Calculated properties

Q: What does r2SCAN give for intermetallic HfIr8 [I4/mmm, #139]?
A: The unit-cell edge length a is 8.263 Å, the cell parameter along the c axis is 3.890 Å, the D_calc is 21.46 g/cm^3, the mean nearest-neighbour distance is 2.730 Å and the shortest interatomic contact is 2.716 Å.

Task: estimate the r2SCAN result for Sb substituting for As (4-fold site) in YCuAs2 [C2/m] (1 in 16) (remark: doubtful: the cells may differ in a second way, such as a distortion that only some of them made, so their differences needn't come from the stated change).
Answer: unit-cell edge length a 5.553 Å and length of lattice vector b 5.510 Å

Q: What does r2SCAN give for intermetallic NbAu2 [P6/mmm, #191]?
A: The unit-cell edge length a is 4.661 Å and the cell parameter along the c axis is 2.743 Å.
Experimentally, it has a = 4.63, c = 2.73 Å (diffraction).

Task: estimate the r2SCAN result for Ca2LaFeO6 [R-3] (remark: not the ground state).
Answer: unit-cell edge length a 5.827 Å and cell parameter along the c axis 13.45 Å

Task: estimate the r²SCAN+D3(BJ) result for Hf-site Ta (site 2 of 2) in Hf2Pt2S3Se5 [P3m1, #156] (sublattice concentration 1/8).
Answer: unit-cell edge length a 3.656 Å, cell parameter along the c axis 23.02 Å, average distance from the dopant site to its 6 nearest neighbors 2.549 Å and atomic volume change ΔΩ/Ω_0 -1.022 %

Task: estimate the r2SCAN result for Rh-site Ag (next to 2 Rh and 6 Sn) in intermetallic Rh3Sn4 [R-3m, #166] (sublattice concentration 1/12).
Answer: unit-cell edge length a 4.138 Å, cell parameter along the c axis 28.76 Å, average distance from the dopant site to its 8 nearest neighbors 2.831 Å and atomic volume change ΔΩ/Ω_0 1.114 %

Task: estimate the HSE06 result for Pb3Sn2SeTe4 [Imm2, #44].
Answer: unit-cell edge length a 4.504 Å, length of lattice vector b 6.390 Å, cell parameter along the c axis 22.81 Å, D_calc 7.325 g/cm^3, mean nearest-neighbour distance 3.081 Å and shortest interatomic contact 2.997 Å

Task: estimate the r2SCAN result for Zr-site Sb in AlB2-type zirconium boride (sublattice concentration 1/8).
Answer: unit-cell edge length a 3.159 Å, cell parameter along the c axis 3.645 Å, average distance from the dopant site to its 12 nearest neighbors 2.632 Å and atomic volume change ΔΩ/Ω_0 2.092 %

Q: What does PBEsol give for Ru-site Cu (site 3 of 3) in intermetallic Ru3Rh3Co [R3m, #160] (dopant: Cu, 8.33%)?
A: The unit-cell edge length a is 2.650 Å, the cell parameter along the c axis is 45.05 Å, the average distance from the dopant site to its 12 nearest neighbors is 2.659 Å and the atomic volume change ΔΩ/Ω_0 is -0.367 %.

Task: estimate the r2SCAN result for intermetallic SrY3Co [R-3m, #166].
Answer: unit-cell edge length a 7.647 Å and cell parameter along the c axis 9.351 Å

Task: estimate the r2SCAN result for intermetallic LuPdSn [P31m, #157].
Answer: unit-cell edge length a 7.503 Å and cell parameter along the c axis 3.840 Å

Task: estimate the PBEsol result for Ir substituting for Nb in GdNbO4 [C2/c] (1 in 4).
Answer: unit-cell edge length a 6.962 Å, length of lattice vector b 10.97 Å, cell parameter along the c axis 5.060 Å, average distance from the dopant site to its 4 nearest neighbors 1.918 Å and atomic volume change ΔΩ/Ω_0 -0.305 %

Q: What does r2SCAN give for B2 TaRu [Pm-3m, #221]?
A: The unit-cell edge length a is 3.159 Å, the D_calc is 14.86 g/cm^3, the mean nearest-neighbour distance is 2.736 Å and the average distance between Ta and its 8 nearest neighbours is 2.736 Å.
In experiments on TaRu (Pm-3m), a = 3.187 Å (diffraction). In experiments on TaRu (L1_0, P4/mmm), the density is 14.83 g/cm³.

Q: What does r2SCAN give for the hafnium titanium tungsten carbide Hf3Ti2W3C4 [P3m1, #156]?
A: The unit-cell edge length a is 3.124 Å and the cell parameter along the c axis is 19.83 Å.

Task: estimate the r2SCAN result for intermetallic Ru3Ni [P-6m2, #187].
Answer: unit-cell edge length a 2.677 Å, cell parameter along the c axis 8.308 Å, D_calc 11.65 g/cm^3, mean nearest-neighbour distance 2.579 Å and shortest interatomic contact 2.570 Å

Q: What does PBEsol give for Ga-site Ag in chromium gallium carbide MAX phase (sublattice concentration 1/8)?
A: The unit-cell edge length a is 2.829 Å, the cell parameter along the c axis is 12.52 Å, the average distance from the dopant site to its 12 nearest neighbors is 2.763 Å and the atomic volume change ΔΩ/Ω_0 is 0.972 %.